First-principles data

Li7Si2 in Fm-3m, No. 225
functional: r2SCAN
atomic volume: 15.4 Å3/atom

lautite (CuAsS)
functional: r2SCAN+D4
atomic volume: 19.0 Å3/atom
experiment: volume = 19.35 Å³/atom (298 K, diffraction)

La2Ir2In in P4/mbm, No. 127
functional: r2SCAN
atomic volume: 23.8 Å3/atom

PdBe5 in P6_3mc, No. 186
functional: r2SCAN
atomic volume: 8.9 Å3/atom

ordered Cs0.5Li0.5Sn in R-3m, No. 166
functional: r2SCAN
atomic volume: 35.4 Å3/atom

AgAt in Fm-3m, No. 225
functional: r2SCAN+rVV10
atomic volume: 30.1 Å3/atom

CuZnSeBr in Pmmn, No. 59
functional: HSE06+D3
atomic volume: 21.9 Å3/atom

YInGe2Te6 in R3
functional: r2SCAN+rVV10
atomic volume: 32.8 Å3/atom

Ti3In5 in Cmmm, No. 65
functional: r2SCAN
atomic volume: 19.9 Å3/atom

Ge2PoI2 in R-3m
functional: HSE06+D3
atomic volume: 31.4 Å3/atom

HgAsO3 in P-31m, No. 162
functional: r2SCAN+D4
atomic volume: 15.6 Å3/atom

ThSe2 in P4/n
functional: rev-vdW-DF2
atomic volume: 27.0 Å3/atom
experiment: ThSe2 (Pnma): volume = 25.41 Å³/atom (diffraction)